First-principles data

| Compound | Space group | System | lab value | Method | Remark | Result |
|---|---|---|---|---|---|---|
| SnGe5Se2Te4 | Cm | +1% uniaxial strain along [001] | - | DFT-LDA | - | atomic volume 25.5 Å³ per atom |
| NbCo3 | Pm-3m, no. 221 | constrained to the NbRu3 lattice | unstrained NbCo3 (C15, Fd-3m): saturation moment per atom = 0.128 μB | LDA (VWN) | - | magnetization M 0.44 μB/atom |
| BP | P-6m2 | +1% biaxial strain in the (0001) plane | - | LDA (VWN) | doubtful: the k-points may have missed a band edge, or a crossing of bands | harmonic average of the effective mass of holes over crystal directions 0.361 m_e |
| Cu | Fm-3m, no. 225 | - | bulk modulus = 137.8 GPa | AM05 | - | bulk elastic modulus 175 GPa |
| TiSnS3Te | P3m1 | - | - | LAK | doubtful | electronic density of states near the Fermi level (within about 0.2 eV) 0.144 states/eV per atom |
| fcc Pd | - | - | - | revPBE | - | electronic density of states near the Fermi level (within about 0.2 eV) 2.114 states/eV per atom; mean Fermi speed 2.923 10⁵ m/s |
| BiScAl2O6 | I-42m, no. 121 | at p = 4 GPa | - | DFT (PBEsol) | - | calculated direct gap Eg,dir 2.695 eV |
| GeSc2SeTe3 | - | atomically thin sheet | - | rSCAN | doubtful | WF 5.11 eV |
| ordered In0.75Al0.25As0.75Sb0.25 | R3m, no. 160 | - | - | SCAN | doubtful: it includes the strain energy of another functional's geometry | heat of formation -0.29 eV/atom |
| wurtzite MgSe | - | - | MgSe (Fm-3m): bulk modulus = 62.8 GPa (powder, energy-dispersive X-ray diffraction under pressure) | PET-MAD-S 1.6 (machine-learned potential) | - | bulk elastic modulus 48 GPa |
| ordered AlP0.2As0.6Sb0.2 | R3m, no. 160 | - | - | DFT (PBEsol) | - | electron band mass 0.33 m_e |
| H2ZnO2 | - | atomically thin sheet, isotropic in-plane strain of +0.5% | - | DFT (PBEsol) | - | thickness excluding van der Waals radii 3.971 Å; shortest center-to-vertex distance in the Zn coordination polyhedron 2.105 Å; longest Zn bond length in the first coordination shell 2.105 Å |
| Pt3Ni4Ge3Si | P3m1, no. 156 | +1.6% (0001) biaxial strain, out-of-plane dimension fixed | - | r2SCAN meta-GGA | - | calculated energy band gap 0.00 eV |
| theta-Al2O3 | - | shear strain of +2.25% between the [001] and [010] directions | - | DFT (PBE) | - | strain energy 0.989 meV per atom; shear stress σs 1.450 GPa |
| Cs2OsCl3Br3 | Fmm2, no. 42 | - | - | MACE-MPA-0 (machine-learned potential) | without LO-TO splitting | highest optical phonon frequency at Γ 284 cm^-1 |
| bcc Nb | - | - | C44 = 28.7 GPa (single crystal, 300 K), Poisson's ratio = 0.397 (bcc, 298 K), longitudinal speed of sound = 4900 m/s (bcc) | DFT (PBEsol) | - | C44 20.50 GPa; polycrystalline Poisson's ratio ν (Hill average) 0.414; longitudinal acoustic velocity (polycrystalline average) 5.076 km s⁻¹ |
| La4YLuO9 | Cm, no. 8 | (100) plane strained biaxially by +1% | - | MACE-MPA-0 (machine-learned potential) | - | atomic volume 15.8 Å³ per atom |
| CuZn | R-3m | - | CuZn (zhanghengite, Pm-3m): density = 8.32 g/cm³ (calculated from X-ray cell) | DFT (PBEsol) | - | length of lattice vector a 2.629 Å; lattice parameter c 12.45 Å; D_calc 8.617 g/cm3; mean nearest-neighbour (NN) spacing 2.571 Å |
| PdTe2 | P-3m1, no. 164 | - | formation enthalpy = -75.75 kJ/mol (298.15 K, solution calorimetry) | DFT-LDA | doubtful: it includes the strain energy of another functional's geometry | heat of formation -0.31 eV/atom |
| ordered GaTe0.25Se0.25S0.5 | P3m1, no. 156 | - | - | rVV10 | doubtful: it includes the strain energy of another functional's geometry | heat of formation -0.53 eV/atom |
| ordered RuGe0.25Si0.75 | R3, no. 146 | - | - | GW (G₀W₀@PBE) | doubtful: the step to a band edge, which was taken from another method's bands, may not hold here | calculated direct gap Eg,dir 0.373 eV |
| CdZn5O6 | Cm, no. 8 | (100) plane strained biaxially by +1.6% | - | AM05 | - | electron band mass 0.12 m_e |
| Al2Ga2SiO8 | C2/m, no. 12 | - | - | rSCAN | doubtful: it includes the strain energy of another functional's geometry | heat of formation -2.77 eV/atom |
| HfGeO4 | I41/a | +3% biaxial strain in the (001) plane | - | DFT (PBE) | doubtful | harmonic average of the effective mass of holes over crystal directions 0.917 m_e |
| cubic Ag2O | Pn-3m | - | volume = 17.98 Å³/atom (diffraction) | SevenNet-l3i5 (machine-learned potential) | - | atomic volume 18.9 Å³ per atom |
| beta-Si3N4 | P6_3/m, no. 176 | - | bulk modulus = 270 GPa (equation of state) | PET-OMAD-S (machine-learned potential) | - | bulk elastic modulus 236 GPa |
| SrPbTi2O6 | Amm2, no. 38 | -3% (001) biaxial strain, out-of-plane dimension fixed | - | DFT (PBEsol) | - | calculated direct gap Eg,dir 1.703 eV |
| ordered Zr0.5Hf0.5O2 | I-4m2, no. 119 | (001) plane strained biaxially by -1.5% | - | DFT (PBEsol) | doubtful | harmonic average of the effective mass of holes over crystal directions 1.281 m_e |
| InSbPAs | Pmm2, no. 25 | - | - | DFT (PBEsol) | - | electronic density of states near the Fermi level (within about 0.2 eV) 0.296 states/eV per atom |
| BaMn2As2 | I4/mmm, no. 139 | spin-restricted | - | AM05 | doubtful: it includes the strain energy of another functional's geometry | total energy relative to the ferromagnetically initialized calculation 220.3 meV per Mn atom |
| TiNb2CN2 | P3m1, no. 156 | ε_[11-20] = -2.4%, uniaxial | - | r2SCAN meta-GGA | - | length of lattice vector a 3.074 Å; lattice parameter c 7.767 Å; D_calc 7.255 g/cm3; mean nearest-neighbour (NN) spacing 2.164 Å; shortest center-to-vertex distance in the Nb coordination polyhedron 2.181 Å; longest Nb bond length in the first coordination shell 2.233 Å |
| 2H-SiC | - | wurtzite starting geometry | - | GFN1-xTB (tight binding) | - | energy relative to the R3m phase 25.33 meV per atom |